Computed values

| Compound | Symmetry | Case | Theory | Remark | Result | lab value |
|---|---|---|---|---|---|---|
| tantalum hafnium nitride TaHfN$_{2}$ | P4/mmm | - | PBE | - | computed bandgap energy 0.00 eV | - |
| intermetallic TiCo$_{2}$Al$_{2}$ | I4/mmm | +2% biaxial strain parallel to (001) | LAK | - | average DOS within approximately ±0.2 eV of the Fermi level 0.834 states/eV per atom; spin polarization near the Fermi level -47.57 %; largest local spin magnetic moment μ$_{spin}$ 1.816 μB | - |
| intermetallic YScAuGa | P$\bar{4}$3m | -0.8% biaxial strain parallel to (001) | PET-OMAD-S (machine-learned potential) | - | E(ε) − E(0) 0.578 meV/atom; ⟨σ$_{∥}$⟩ (tension positive) -0.567 GPa | - |
| N-phase NaNbO$_{3}$ | - | - | PET-OMat-S (machine-learned potential) | - | mean atomic volume 12.6 A^3/atom | volume 11.93 Å³/atom (84 K, diffraction) |
| zinc thallium indium oxide ZnTlInO$_{4}$ | R3m | - | PW91 | - | ΔE$_{f}$ -1.29 eV per atom | - |
| GeBi2Se2Te2 | - | sheet | r2SCAN+rVV10 | doubtful | electron affinity 5.40 eV | - |
| intermetallic Pt$_{2}$Au | P$\bar{3}$m1 | - | PBEsol | - | average DOS within approximately ±0.2 eV of the Fermi level 1.171 states/eV per atom; Fermi-surface average of v$_{F}$ 4.177 10⁵ m/s | - |
| Ca2 O1 S1 | P4/mmm | - | vdW-DF-C09 | - | lowest Γ-point phonon frequency excluding acoustic modes (imaginary reported as negative) -149.4 1/cm | - |
| ScPt2In3 | R3m | - | WC | - | average DOS within approximately ±0.2 eV of the Fermi level 0.503 states/eV per atom | - |
| Ge1 O8 Si2 Zr1 | P$\bar{1}$ | - | GW (G0W0 from PBE) | - | computed E$_{g}$^dir 4.626 eV | - |
| scandium hafnium hydride ScHfH$_{4}$ | R$\bar{3}$m | - | PET-MAD-S 1.6 (machine-learned potential) | - | bulk modulus B 100 GPa | - |
| magnesium zinc telluride MgZnTe$_{2}$ | P3m1 | +4.5% biaxial strain parallel to (11$\bar{2}$0) | CHGNet 0.3.0 (machine-learned potential) | - | mean atomic volume 32.8 A^3/atom | - |